Formula, Symmetry, Functional, Remark, εs, experiment
monoclinic NbO4Y, "P2/c, no. 13", PBEsol, -, 17.1, -
cubic Cl6CsPtRb, "F-43m, no. 216", PBE, -, 6.8, -
cubic BaO6SrTiZr, "F-43m, no. 216", PBEsol, -, 167.4, -
monoclinic GeHfN4Sn2, "Cm, no. 8", PBEsol, -, 23.1, -
Ga5P2As3, Imm2, PBEsol, doubtful, 14.5, -
β-O7V2Zn2, "C2/m, no. 12", PBEsol, -, 57.3, "O7V2Zn2 (C2/c): static permittivity 9.67 (polycrystal, microwave dielectric measurement)"
YScGeSiO7, P1, PBEsol, -, 11.1, -
α-quartz SiO2, P3121, PBEsol, -, 4.6, "static permittivity 4.5 (hexagonal, at 1 MHz)"
tetragonal K2NaS4Sb, "I-42m, no. 121", r2SCAN, -, 7.9, -
CsTlO, P-1, PBEsol, -, 11.6, -
zinc-blende MgSe, -, PBE, -, 7.3, -
orthorhombic ordered W0.5Mo0.5O3, "Cmm2, no. 35", PBEsol, doubtful, 22.9, -
cubic ordered NaBr0.75Cl0.25, "Pm-3m, no. 221", PBEsol, -, 7.3, -
cubic ordered SrTe0.25S0.75, "Pm-3m, no. 221", PBEsol, -, 14.3, -
monoclinic O3Se, "C2/m, no. 12", PBE+D3(BJ), -, 9.2, -
monoclinic BaO3Se, "P2_1/m, no. 11", PBEsol, -, 10.6, -
monoclinic HfI2P2Zr, "Pm, no. 6", r2SCAN+D3(BJ)-ATM, -, 16.6, -
tetragonal ordered Sn0.5Ge2.5N4, "I-4, no. 82", PBEsol, -, 14.1, -
orthorhombic Ge2O8SiSn, "Imm2, no. 44", PBEsol, -, 15.2, -
rhombohedral BiI3, R-3, PBE+D3(BJ), -, 13.3, static permittivity 8.6 (along c)
orthorhombic AlGa2P3, "Cmc2_1, no. 36", PBE, -, 11.8, -
orthorhombic Ca3N4SrZn2, "Amm2, no. 38", PBEsol, doubtful, 17.6, -
tetragonal GeN4Si2, "I-42d, no. 122", PBE, -, 10.1, -
monoclinic Ge2LiN6NaSi2, "Cm, no. 8", PBE, -, 10.1, -
tetragonal I4La3O4Y, "I4mm, no. 107", PBE+D3(BJ), -, 13.7, -
monoclinic Al3Ga2InP6, "Cm, no. 8", PBEsol, -, 11.7, -
rhombohedral Cd3S3TeZn, "R3m, no. 160", PBEsol, doubtful, 11.1, -
cubic Al4CdO8Zn, "F-43m, no. 216", PBE, -, 9.8, -
TiSiN2S, Cm, PBE, -, 15.8, -
hexagonal AsBr5Mg4, "P-62m, no. 189", PBEsol, -, 11.1, -
tetragonal ordered AgBr0.5Cl0.5, "P4/mmm, no. 123", PBEsol, -, 14.5, -
CuAu-type In0.5Ga0.5P, -, PBEsol, doubtful, 14.0, -